[rSCAN] WPt5 [P4/mmm]: near-Fermi-level density of states (DOS, window half-width ≈ 0.2 eV) = 1.157 states/eV per atom
[r2SCAN+rVV10+SOC] SrAg2Al2 [P4/nmm] (remark: doubtful): near-Fermi-level density of states (DOS, window half-width ≈ 0.2 eV) = 0.480 states/eV per atom
[optB88-vdW] Ti3Mo4 [I4/mmm], under 10 GPa: near-Fermi-level density of states (DOS, window half-width ≈ 0.2 eV) = 1.056 states/eV per atom
[r²SCAN] SrAl2SnO6 [P4/mmm]: near-Fermi-level density of states (DOS, window half-width ≈ 0.2 eV) = 0.159 states/eV per atom
[GGA-PBEsol] B19 TiAu [Pmma]: near-Fermi-level density of states (DOS, window half-width ≈ 0.2 eV) = 0.977 states/eV per atom, average Fermi velocity = 3.149 10⁵ m/s, spin polarization near E_F = 7.56 %, largest on-site spin moment = 0.411 Bohr magnetons [experiment: ordered moment = 0.15 μB (orthorhombic Pmma, for Ti, neutron diffraction)]
[PBEsol+SOC] CmSe2 [P4/nmm]: near-Fermi-level density of states (DOS, window half-width ≈ 0.2 eV) = 0.211 states/eV per atom, largest on-site spin moment = 6.420 Bohr magnetons, maximum magnitude of the site-projected orbital moment = 0.113 Bohr magnetons
[vdW-DF-C09] Nb4W5 [I4/mmm], +2.4% uniaxial strain along [110]: near-Fermi-level density of states (DOS, window half-width ≈ 0.2 eV) = 0.575 states/eV per atom
[MS-PBEl] MnAu4Mg3 [I4/mmm], +1.5% biaxial strain in the (001) plane: near-Fermi-level density of states (DOS, window half-width ≈ 0.2 eV) = 0.323 states/eV per atom, spin polarization near E_F = -14.77 %, largest on-site spin moment = 4.124 Bohr magnetons
[PBEsol+SOC] TaRhCoPt [Pmmm], uniaxial strain ε = +1% along [001]: near-Fermi-level density of states (DOS, window half-width ≈ 0.2 eV) = 0.542 states/eV per atom, largest on-site spin moment = 0.678 Bohr magnetons, maximum magnitude of the site-projected orbital moment = 0.018 Bohr magnetons
[HSEsol] In2PSb [P-4m2], at 1.5 GPa (remark: doubtful): near-Fermi-level density of states (DOS, window half-width ≈ 0.2 eV) = 0.338 states/eV per atom
[r²SCAN] Mg2Ni [Fm-3m]: near-Fermi-level density of states (DOS, window half-width ≈ 0.2 eV) = 0.374 states/eV per atom, average Fermi velocity = 7.938 10⁵ m/s
[N12] carborundum (SiC) [P-4m2], under biaxial strain of -0.5% in the (001) plane: near-Fermi-level density of states (DOS, window half-width ≈ 0.2 eV) = 0.183 states/eV per atom, E_strain = 0.658 meV per atom, average of the two in-plane principal stresses (tension taken as positive) = -1.881 GPa
[HSE] Pd2Ni3GeSi3 [Amm2], +3.6% shear strain between [010] and [100]: near-Fermi-level density of states (DOS, window half-width ≈ 0.2 eV) = 0.225 states/eV per atom
[HSE] Co3AgAl4 [P4/mmm] (remark: doubtful: the k-mesh, or the interpolation on it, may be too coarse): near-Fermi-level density of states (DOS, window half-width ≈ 0.2 eV) = 0.267 states/eV per atom
[r²SCAN] TiTa4Mn5 [P4/mmm]: near-Fermi-level density of states (DOS, window half-width ≈ 0.2 eV) = 0.520 states/eV per atom, arithmetic mean of the Voigt and Reuss shear moduli = 114.5 GPa, Hill-averaged Young's modulus = 296.2 GPa, c11 = 470.7 GPa, c12 = 125.5 GPa, c13 = 122.0 GPa
[LDA] Zr3Co2Cu3 [P-62m], uniaxial strain ε = -1.5% along [0001]: near-Fermi-level density of states (DOS, window half-width ≈ 0.2 eV) = 0.872 states/eV per atom
[GGA-PBEsol] BaPtIrSi2 [I-4m2]: near-Fermi-level density of states (DOS, window half-width ≈ 0.2 eV) = 0.419 states/eV per atom, arithmetic mean of the Voigt and Reuss shear moduli = 52.07 GPa, Hill-averaged Young's modulus = 127.7 GPa, c11 = 196.9 GPa, c12 = 82.51 GPa, c13 = 51.13 GPa
[HSE] WPd8 [I4/mmm]: near-Fermi-level density of states (DOS, window half-width ≈ 0.2 eV) = 0.400 states/eV per atom
[GGA-PBEsol] Li2WF6 [P312]: near-Fermi-level density of states (DOS, window half-width ≈ 0.2 eV) = 1.603 states/eV per atom
[r²SCAN] NiAgBi4 [P4/mmm], on the lattice of NiAgIn4: near-Fermi-level density of states (DOS, window half-width ≈ 0.2 eV) = 0.319 states/eV per atom
[GGA-PBEsol] MnFeCo2Ni4 [Pmm2], under biaxial strain of -3% in the (001) plane: near-Fermi-level density of states (DOS, window half-width ≈ 0.2 eV) = 1.062 states/eV per atom, spin polarization near E_F = -4.38 %, largest on-site spin moment = 2.920 Bohr magnetons, E_strain = 17.68 meV per atom, average of the two in-plane principal stresses (tension taken as positive) = -9.472 GPa
[LDA] full-Heusler MnCo2Al, under biaxial strain of +0.75% in the (001) plane: near-Fermi-level density of states (DOS, window half-width ≈ 0.2 eV) = 0.547 states/eV per atom, average Fermi velocity = 1.478 10⁵ m/s, spin polarization near E_F = 87.08 %, largest on-site spin moment = 2.474 Bohr magnetons, magnetocrystalline anisotropy energy (positive for an easy axis) = -0.018 meV per atom, magneto-crystalline anisotropy energy (MAE) per volume (positive values favour an easy axis) = -0.253 MJ/m³
[LDA] Hf4PtPd [P4/mmm]: near-Fermi-level density of states (DOS, window half-width ≈ 0.2 eV) = 0.563 states/eV per atom
[GGA-PBEsol] RuCu3Al4 [Cmmm]: near-Fermi-level density of states (DOS, window half-width ≈ 0.2 eV) = 0.338 states/eV per atom